Calculated properties

We ran BLYP on HgBiO2 (space group P63/mmc) (1.5 GPa) and found that its volume is 20.1 Å³/atom.

When NbFeCo3Cu3 (space group P-4m2) (-3.6% [001] uniaxial strain) is calculated with PET-OMat-S (machine-learned potential), the energy relative to the unstrained cell is 5.760 meV/atom and the uniaxial stress, positive in tension is -4.163 GPa.

We ran HSE06 on Al3PAsSb (space group Imm2) and found that its calculated band gap is 1.75 eV.

When a sheet of FeTaSe4 (ε_xx = +3.6%, other strain components zero, x ∥ shortest lattice vector) is calculated with PBE (remark: without LO-TO splitting), the highest zone-center phonon frequency is 304 cm-1.

When rock-salt LaS (space group Fm-3m) is calculated with r2SCAN+D4, the density of states within about 0.2 eV of the Fermi level is 0.546 states/eV per atom and the mean Fermi velocity is 7.307 10⁵ m/s.

When TaWMo2N4 (space group P3m1) (+0.5% [0001] uniaxial strain) is calculated with PBEsol, the density of states within about 0.4 eV of the Fermi level is 0.412 states/eV per atom, the energy relative to the unstrained cell is 0.555 meV/atom and the uniaxial stress, positive in tension is 3.689 GPa.

We ran r2SCAN on CsRbHfF6 (space group P3m1) (remark: doubtful: it includes the strain energy of another functional's geometry) and found that its formation energy is -3.70 eV/atom.

When Ni2Ga2N (space group P4/mmm) (keeping the Ni2Fe2N lattice) is calculated with PBEsol, the density of states within about 0.2 eV of the Fermi level is 0.304 states/eV per atom and the largest spin moment on one atom is 0.000 μB.

We ran MACE-MPA-0 (machine-learned potential) on Pb2HfNbO6 (space group Fm-3m) and found that its shear modulus (Hill average) is 53.57 GPa, its Young's modulus (Hill average) is 144.8 GPa, its elastic constant C11 is 285.7 GPa, its elastic constant C12 is 101.4 GPa, its elastic constant C44 is 36.65 GPa and its Poisson's ratio (Hill average) is 0.352.

We ran PBEsol on Ca2SbBr (space group P-6m2) and found that its density is 3.216 g/cm³, its mean distance to the nearest neighbour is 3.016 Å, its lattice constant a is 5.278 Å, its lattice constant c is 6.032 Å and its mean distance from the Ca site to its first shell of neighbours is 3.030 Å.

We ran GFN1-xTB (tight binding) on W3MoS8 (space group Imm2) (+1.6% biaxial strain parallel to (010), zero out-of-plane strain) (remark: doubtful) and found that its hole mass (harmonic mean over directions) is 0.951 m_e.

When Na2IrO3 (space group C2/m) (+2.4% [010] uniaxial strain) is calculated with HSEsol, the largest spin moment on one atom is 0.461 μB. In the lab, unstrained Na2IrO3 (C2/m) shows an ordered moment of 0.22 μB (for Ir, zigzag order, neutron diffraction).

When W3MoSe8 (space group Pmm2) (ε = +1.6% along [100], all other strain components zero) is calculated with GFN1-xTB (tight binding), the calculated band gap is 1.20 eV.

We ran LDA on IrPtCo2Cu2 (space group P3m1) and found that its density of states within about 0.4 eV of the Fermi level is 1.048 states/eV per atom, its spin polarisation near the Fermi level is -41.90 % and its largest spin moment on one atom is 1.678 μB.

We ran PET-MAD-S 1.6 (machine-learned potential) on rock-salt SrS ((110) biaxial strain, ε = +3.6%) and found that its energy relative to the unstrained cell is 22.27 meV/atom and its mean in-plane stress, positive in tension is 3.457 GPa.

We ran PBEsol on Pb3HgSe4 (space group R-3m) (remark: doubtful: the gap is so narrow that the bands may be inverted) and found that its hole mass (harmonic mean over directions) is 0.374 m_e.

We ran MACE-MPA-0 (machine-learned potential) on Hf2TiWO8 (space group Pmmm) (ε = +2.4% along [100], all other strain components zero) and found that its energy relative to the unstrained cell is 8.205 meV/atom and its uniaxial stress, positive in tension is 8.827 GPa.

When Na4MgAu (space group I422) is calculated with PBEsol, the density of states within about 0.2 eV of the Fermi level is 0.398 states/eV per atom.

We ran HSE06@PBE on K2TeO3 (space group P-3) and found that its calculated band gap is 4.75 eV.

We ran HSE06 on rutile TiO2 (space group P42/mnm) (+2% uniaxial strain along [100], other dimensions held) and found that its calculated smallest direct gap is 3.385 eV. As measured, unstrained TiO2 (rutile, P42/mnm) has a smallest direct gap of 3.2 eV.

We ran PBE on CsRbBr2 (space group R-3m) and found that its calculated smallest direct gap is 4.206 eV.

When Cu2PF (space group P-4m2) is calculated with SevenNet-0 (machine-learned potential), the lowest optical phonon at the zone centre (negative if imaginary) is 40.86 cm⁻¹.

When La2MnSiO6 (space group P-1) is calculated with PW91 (remark: not the ground state), the largest spin moment on one atom is 4.354 μB.

When MgTiO3 (space group P4mm) is calculated with PBEsol (remark: doubtful: the cell is unstable against strain in DFT), the elastic constant C11 is 174.5 GPa, the elastic constant C12 is 37.81 GPa, the elastic constant C13 is 47.39 GPa, the elastic constant C33 is 69.05 GPa and the elastic constant C44 is -155.0 GPa.

We ran r2SCAN on 4H-GeC (space group P63mc) ((0001) biaxial strain, ε = +2%) (remark: doubtful) and found that its mean electron effective mass is 0.37 m_e.

When HfTiO4 (space group C2/m) ((010) biaxial strain, ε = +3%) is calculated with PBE, the energy relative to the unstrained cell is 21.74 meV/atom and the mean in-plane stress, positive in tension is 8.217 GPa.

We ran PBEsol on MgInTe2I (space group P2/m) and found that its lattice constant a is 4.406 Å, its lattice constant b is 4.152 Å, its lattice constant c is 8.940 Å, its density is 5.379 g/cm³, its mean distance to the nearest neighbour is 2.868 Å and its β of the conventional cell is 100.2 °.

When AlGaO3 (space group Cm) is calculated with HSE06@PBE, the calculated band gap is 4.96 eV. In experiments on AlGaO3 (alloy, R-3c), the band gap is 6.45 eV (film, XPS energy-loss onset).

When Mg3V2As3 (space group R32) is calculated with PET-OMat-S (machine-learned potential), the elastic constant C11 is 79.13 GPa, the elastic constant C12 is 66.12 GPa, the elastic constant C13 is 32.62 GPa, the elastic constant C33 is 102.7 GPa and the elastic constant C44 is 32.99 GPa.

We ran rVV10 on WMoS4 (space group P-6m2) (remark: without LO-TO splitting) and found that its highest zone-center phonon frequency is 444 cm-1.

When In2GaAlSb4 (space group P-4m2) (+2% [001] uniaxial strain) is calculated with PBE+D3(BJ), the volume is 31.9 Å³/atom.

When S (space group P3121) ((11-20) biaxial strain, ε = +1.6%) is calculated with PBE+D4, the energy relative to the unstrained cell is 2.717 meV/atom and the mean in-plane stress, positive in tension is 1.179 GPa.